LiSbSe2, two-dimensional (2D) nanosheet, +2% in-plane biaxial strain by PBE -> elastic strain energy 6.527 meV atom⁻¹, mean in-plane 2D stress (positive = tensile) 2.469 N/m
rhodium monotelluride (space group P6_3/mmc) by PBE -> cell volume per atom 20.6 A^3/atom; vs lab value: volume = 19.51 Å³/atom (diffraction)
NbW2Mo (space group Pm), ε_[100] = +0.75%, uniaxial by r2SCAN -> longest Mo–neighbour distance in the first coordination sphere 2.788 Å, mean transverse normal strain -0.260 %
C15 SrIr2, ε_biax = +2% in the (001) plane by MACE-MPA-0 (machine-learned potential) -> cell volume per atom 19.8 A^3/atom
TlReS4 (space group I4_1/amd) by SCAN -> directionally averaged hole effective mass (harmonic mean) 0.696 m_0
ScPb2NbO6 (space group Pmm2) by MACE-MPA-0+D3(BJ) (machine-learned potential) -> formation energy -2.45 eV atom⁻¹
HfTiZr2O8 (space group P-42m) by PBEsol -> unit-cell edge length a 5.045 Å, c 5.027 Å, D_calc 6.968 g/cm^3, average nearest-neighbor distance 1.984 Å, shortest Hf–X distance (X in the first shell) 2.069 Å, longest Hf–neighbour distance in the first coordination sphere 2.318 Å
MgCdZn2Se4 (space group Pm) by PBE -> unit-cell edge length a 6.870 Å, b-axis length 4.172 Å, c 7.209 Å, D_calc 4.689 g/cm^3, average nearest-neighbor distance 2.520 Å, conventional unit cell angle β 90.02 deg
Ta6NbNi6C8 (space group P6/m) by PBE -> magnetization M 0.00 μB/atom
Mg7SSe6 (space group Imm2) by PBEsol -> calculated E_g^dir 2.530 eV
TaHfC2 (space group P4/mmm) by PBEsol -> B_0 300 GPa
face-centered cubic gold, ε_biax = -0.75% in the (001) plane by PBEsol -> D_calc 19.27 g/cm^3, average nearest-neighbor distance 2.865 Å, shortest Au–X distance (X in the first shell) 2.865 Å, longest Au–neighbour distance in the first coordination sphere 2.895 Å, lattice strain Δd/d_0 of the (001) planes 1.336 %; vs lab value: unstrained Au (fcc, Fm-3m): density = 19.32 g/cm³ (273 K)